Calculated properties

According to PBEsol, a two-dimensional (2D) nanosheet of Ti$_2$HfSe$_6$ (in the unit cell of HfZr$_2$Se$_6$) has an E$_{vac}$ − E$_{CBM}$ of 5.35 eV.
According to PW91, a sheet of HgGeI4 has an IP of 5.86 eV.
At the LDA level, Hf$_2$ScKO$_6$ [I$\bar{4}$2m] (remark: doubtful: it includes the strain energy of another functional's geometry) shows a ΔH$_f$ of -3.45 eV atom⁻¹.
According to PBE+D3, CdCl$_2$ [R$\bar{3}$m] has an average electron effective mass of 0.38 m0.
According to PBE, alpha-quartz SiO$_2$ (+3.6% biaxial strain in (0001), no Poisson relaxation) has an average electron effective mass of 3.33 m0. Measurements on SiO2 (amorphous) find an electron mass of 0.5 m_e (film, tunnelling effective mass, thermally grown thin oxide, Fowler-Nordheim tunnelling).
At the PBE level, GaBAsSb [R3m] (remark: doubtful) shows an average electron effective mass of 0.32 m0.
At the PET-OMat-S (machine-learned potential) level, NiPdCoRu [Pmmm] (+1.5% biaxial strain parallel to (001)) shows a strain-induced change in total energy of 4.634 meV atom⁻¹ and an average in-plane normal stress (+ tensile, − compressive) of 3.750 GPa.
At the PBEsol level, Ce$_2$SbO$_2$ [I4/mmm] shows a ΔH$_f$ of -2.68 eV atom⁻¹.
At the MACE-MPA-0 (machine-learned potential) level, NiAgAl2 [R3m] (+1.5% biaxial strain in the (0001) plane) shows a strain-induced change in total energy of 3.355 meV atom⁻¹ and an average in-plane normal stress (+ tensile, − compressive) of 2.304 GPa.
According to r2SCAN, MnP-type NiSi (-1.5% biaxial strain parallel to (001)) has a DOS within ~0.2 eV of E$_F$ of 0.253 states/eV per atom, a strain-induced change in total energy of 6.254 meV atom⁻¹ and an average in-plane normal stress (+ tensile, − compressive) of -5.501 GPa.
At the r2SCAN level, TiMo$_2$HfO$_8$ [Pm] (P = 8 GPa) shows a cell length a of 4.733 angstrom, a cell parameter along the b axis of 2.924 angstrom, a c-axis length of 9.521 angstrom, a D$_{calc}$ of 6.884 g/cm^3, a mean nearest-neighbour distance of 1.949 angstrom and an average Mo-site bond length (6 nearest neighbors) of 2.009 angstrom.
According to GLLB-SC, a two-dimensional (2D) nanosheet of BiSbSe$_3$ (remark: doubtful) has a reciprocal of the direction-averaged inverse hole effective mass of 0.570 m0.
At the LDA level, CsAsF6 [R-3] (on the lattice of CsSbF6) shows a lowest ω$_{opt}$(Γ) (< 0 if imaginary) of 60.54 cm^-1, a ⟨ε$_∞$⟩ of 2.165, an isotropically averaged refractive index n(λ → ∞) of 1.472 and a refractive index difference n$_e$ − n$_o$ of 0.011.
According to PBE, GaIn$_3$ [Cmmm] (remark: doubtful) has an avg. Fermi velocity v$_F$ of 10.67 10⁵ m/s.
According to r2SCAN, Mo$_3$W$_2$ [C2/m] (uniaxial strain ε = +2% along [001]) has an atomic volume of 15.9 Å^3/atom.
According to PBEsol, ZnMgSi$_2$N$_4$ [P2$_1$] (uniaxial strain ε = +1.6% along [100]) (remark: doubtful) has a reciprocal of the direction-averaged inverse hole effective mass of 1.273 m0.
According to PW91, a two-dimensional (2D) nanosheet of Ge$_2$P$_2$Te has a work function of 5.03 eV.
According to PET-MAD-S 1.6 (machine-learned potential), TlCsFBr [P4mm] has an elastic stiffness c44 of 1.56 GPa.
At the PET-OMat-S (machine-learned potential) level, CuAl$_2$ [P4/mmm] shows an atomic volume of 16.3 Å^3/atom. In the lab, CuAl2 (I4/mcm) shows a volume of 14.96 Å³/atom (diffraction).
According to PBEsol, a sheet of MoSSe has a lowest ω$_{opt}$(Γ) (< 0 if imaginary) of 130.5 cm^-1.
According to PET-OMat-S (machine-learned potential), Au4Al5In3 [P-42m] (remark: without LO-TO splitting) has a top zone-centre optical mode of 277 cm^-1.
At the r²SCANh level, cubic BaTiO3 [Pm-3m] (+0.8% biaxial strain in the (001) plane) shows a calculated lowest direct bandgap of 3.020 eV. Experiment gives unstrained BaTiO3 (Pm-3m) a band gap of 3.41 eV (thermal gap from high-temperature equilibrium conductivity (above 600 C), conductivity minimum vs PO2).
At the PBE+U level, FeK$_4$O$_3$ [C2/m] shows an atomic volume of 22.5 Å^3/atom.
According to PBEsol, AlGaN$_2$ [P3m1] (-0.5% biaxial strain parallel to (0001)) has a cell length a of 3.132 angstrom, a c-axis length of 10.21 angstrom, a D$_{calc}$ of 4.774 g/cm^3, a mean nearest-neighbour distance of 1.908 angstrom, a distance from gallium to the closest atom in its first coordination shell of 1.925 angstrom and a longest center-to-vertex distance in the Ga coordination polyhedron of 1.962 angstrom.
At the PBEsol level, WTaCN [P31m] shows an atomic volume of 10.5 Å^3/atom.
At the SevenNet-l3i5 (machine-learned potential) level, ZnMgGe$_2$O$_6$ [R3] shows a ΔH$_f$ of -1.84 eV atom⁻¹.
According to AM05, Mg$_2$SrN$_2$ [P4mm] (uniaxial strain ε = -1% along [100]) has an atomic volume of 16.4 Å^3/atom.
At the PBE level, BaCaTi2O6 [P4mm] (+3% biaxial strain in the (001) plane) shows a cell length a of 4.008 angstrom, a c-axis length of 7.959 angstrom, a D$_{calc}$ of 4.794 g/cm^3, a mean nearest-neighbour distance of 2.080 angstrom, a distance from barium to the closest atom in its first coordination shell of 2.812 angstrom and a longest center-to-vertex distance in the Ba coordination polyhedron of 2.840 angstrom.
According to PBEsol, InTi$_2$N MAX phase (uniaxial strain ε = -2.25% along [11$\bar{2}$0]) has a DOS within ~0.2 eV of E$_F$ of 0.503 states/eV per atom, a strain-induced change in total energy of 5.165 meV atom⁻¹ and a longitudinal stress in uniaxial tension (+) or compression (−) of -5.487 GPa.
At the AM05 level, TiN shows a DOS within ~0.2 eV of E$_F$ of 0.402 states/eV per atom, an avg. Fermi velocity v$_F$ of 7.346 10⁵ m/s, a Hill-averaged shear modulus G$_H$ of 201.1 GPa, an E$_{Hill}$ of 493.2 GPa, an elastic stiffness c11 of 643.5 GPa and an elastic stiffness c12 of 128.5 GPa. Experiment gives it a shear modulus of 192 GPa (cubic), a Young's modulus of 440 GPa, a C11 of 625 GPa (cubic) and a C12 of 165 GPa (cubic).
At the PBE+D3(BJ) level, ReMoS$_3$Se [P3m1] (+0.5% biaxial strain parallel to (0001)) shows an atomic volume of 17.6 Å^3/atom.
At the r2SCAN level, Pb2SnZrO6 [P4/mmm] shows a calculated lowest direct bandgap of 2.918 eV.